DFT results

niobium metal in Im3̄m, +1.5% biaxial strain in the (001) plane, other dimensions held
functional: optB86b-vdW
product of resistivity and electron mean free path in the ab plane: 3.945 10⁻¹⁶ Ω m²
ρ_0 × λ (∥ c): 3.874 10⁻¹⁶ Ω m²

K in Im-3m, +2% uniaxial strain along [110], other dimensions held
functional: PBE+D4
computed band gap E_g: 0.00 eV
experimental value: unstrained K (Im-3m): band gap = 0 eV (a metal, no gap)

SrCd₃O₄ in Pm3̄m
functional: r2SCAN meta-GGA
atomic volume: 14.1 Å^3/atom

ordered Sn₀.₅Si₀.₅O₂ in I4̄, -3.6% uniaxial strain along [001]
functional: HSE06@PBE
computed band gap E_g: 5.13 eV

WSiC2 in P63mc
functional: PET-OMat-S (machine-learned potential)
bulk modulus B: 216 GPa

rock-salt scandium monosulfide in Fm3̄m
functional: DFT (PBE)
density of states within about 0.2 eV of the Fermi energy: 0.510 states/eV per atom
avg. Fermi velocity v_F: 7.446 10⁵ m/s

body-centered cubic sodium
functional: vdW-DF2
atomic volume: 35.5 Å^3/atom
experimental value: volume = 39.49 Å³/atom (293 K, diffraction)

tetragonal PbTiO3 in P4mm
functional: DFT (PBEsol)
remark: doubtful
computed minimum direct band gap: 2.184 eV